Rb2CaBr4 (I4/mmm) by PBEsol (remark: without LO-TO splitting) → highest phonon wavenumber at q = 0 (without LO–TO splitting) 231 cm⁻¹
C$_3$H$_7$NO$_2$ (P$\bar{1}$) by r2SCAN+D3(BJ)-ATM → mean atomic volume 9.0 A^3/atom; vs experiment: volume = 9.91 Å³/atom (diffraction)
Sr3Tl (P4/mmm), on the lattice of Sr3Al by vdW-DF3-opt2 (remark: doubtful) → electronic density of states near the Fermi level (within about 0.2 eV) 1.061 states/eV per atom, average Fermi velocity 2.960 10⁵ m/s
VO$_2$ (I4$_1$/amd) by PET-OMat-S (machine-learned potential) → mean atomic volume 11.4 A^3/atom; vs experiment: VO2 (P21/c): volume = 9.79 Å³/atom (diffraction)
TiW$_3$Si$_2$C$_6$ (P3m1) by BEEF-vdW → ΔE$_f$ 0.23 eV per atom
C$_{18}$H$_{10}$S$_4$ (P$\bar{1}$) by B3PW91 → calculated lowest direct bandgap 2.096 eV
MgZr$_2$ScRu$_2$ (I4/mmm) by PET-OMAD-S (machine-learned potential) → max. Γ phonon freq. (computed cell) 275.3 cm⁻¹, energy difference ΔE with respect to the I4mm ordered configuration -9.003 meV/atom
NbVIr$_{10}$ (C2/m), on the lattice of ZrNbIr10 by r2SCAN → elastic-constant Debye temperature T$_D$ 420.1 K
Nb$_2$TaN$_3$ (I4/mmm), on the lattice of Nb2VN3 by LAK → electronic density of states near the Fermi level (within about 0.2 eV) 0.384 states/eV per atom
PtSn4-type IrSn$_4$, -2.4% biaxial strain in the (010) plane by TM (remark: doubtful) → electronic density of states near the Fermi level (within about 0.2 eV) 0.310 states/eV per atom
YbZn (Pm$\bar{3}$m), on the lattice of YbPt by PBEsol → electronic density of states near the Fermi level (within about 0.2 eV) 0.408 states/eV per atom, average Fermi velocity 7.564 10⁵ m/s
WTiSeS$_3$, 2D sheet by HSE12s → electronic density of states near the Fermi level (within about 0.2 eV) 0.295 states/eV per atom
Ti$_2$Co$_2$Pd$_2$GaAl (P$\bar{4}$m2) by PBEsol → electronic density of states near the Fermi level (within about 0.2 eV) 0.886 states/eV per atom, spin polarization near E$_F$ -7.71 %, maximum local spin moment 0.461 μ_B
Mg$_7$Sn (P$\bar{6}$m2) by LDA → ΔE$_f$ -0.07 eV per atom
MnFeZrGe₂ (I-4m2, #119), at 6 gigapascals by LDA → electronic density of states near the Fermi level (within about 0.2 eV) 0.694 states/eV per atom, spin polarization near E$_F$ -34.19 %, maximum local spin moment 2.092 μ_B
Nb$_3$VSe$_{10}$ (Pm) by HSE06+D3(BJ) → calculated bandgap energy 0.36 eV
Ba6MgLi (I4/mmm) by PBEsol → lowest Γ-point phonon frequency excluding acoustic modes (imaginary reported as negative) 40.42 cm⁻¹
ThSi2-type YSi$_2$ (I4$_1$/amd), +1% biaxial strain in the (110) plane by HSE06 → mean atomic volume 19.4 A^3/atom; vs experiment: unstrained YSi2 (P6/mmm): volume = 17.53 Å³/atom (diffraction)
Cd$_2$HgSe$_3$ (I4/mmm) by r2SCAN → ρ$_{calc}$ 7.853 g/cm³, average distance from each atom to its closest neighbor 2.836 Å, lattice parameter a 4.018 Å, cell length c 17.35 Å, Se-site bond length averaged over the 6 nearest neighbours 2.858 Å
CoAg$_6$Al (P4/mmm), +2.25% biaxial strain in the (001) plane, other dimensions held by PBEsol → magnetic moment per atom 0.00 μB/atom
Ti$_8$Fe$_6$IrPt (I4/mmm), -2% biaxial strain in the (110) plane by PBEsol → electronic density of states near the Fermi level (within about 0.4 eV) 0.806 states/eV per atom, elastic strain energy 12.62 meV/atom, average of the two in-plane principal stresses (tension taken as positive) -7.345 GPa
MgZn5S6 (C222), -2% uniaxial strain along [001] by HSE06 → calculated bandgap energy 3.49 eV
InGaB$_2$As$_4$ (Cm) by r2SCANh → calculated bandgap energy 0.93 eV
Rb$_2$AlGaS$_4$ (C2) by HSE06 (remark: doubtful: the cell may not be fully relaxed) → calculated lowest direct bandgap 4.241 eV